Formula; Space group; Theory; Energy of formation [eV/atom]; observed
Li2AlCl5; P21; r2SCAN+rVV10; -1.96; -
BaNi2Zn3Al6; P6/mmm; DFT (PBEsol); -0.34; -
KCoO2; R-3m; r2SCAN+rVV10; -1.48; -
Pd3Pt2ZnSe; Pmm2; DFT (PBEsol); -0.29; -
URu3B; Pm-3m; r2SCAN meta-GGA; -0.43; -
Zn2SnGeN4; Pmn21; r2SCAN meta-GGA; -0.20; -
CuAl2O4 spinel; -; r2SCAN meta-GGA; -2.51; formation enthalpy = -1824 kJ/mol (powder, DSC of the reaction with CO)
Na2LiVS4; I-42m; r2SCAN meta-GGA; -1.22; -
Pb2VO2F5; P-1; r2SCAN meta-GGA; -2.63; -
NaBi2; P4/mmm; r2SCAN+rVV10; -0.18; -
LaOs2Si2; I4/mmm; r2SCAN+rVV10; -0.75; -
LiClF2; C2/m; r2SCAN+rVV10; -1.78; -
SrHf4(PO4)6; R-3; r2SCAN meta-GGA; -3.06; -
BiFeO3; Cc; r2SCAN meta-GGA; -1.48; -
Fe3Pt2Ga; Cmmm; r2SCAN+rVV10; -0.32; -
BiNbHTe; R3m; r2SCAN meta-GGA; -0.26; -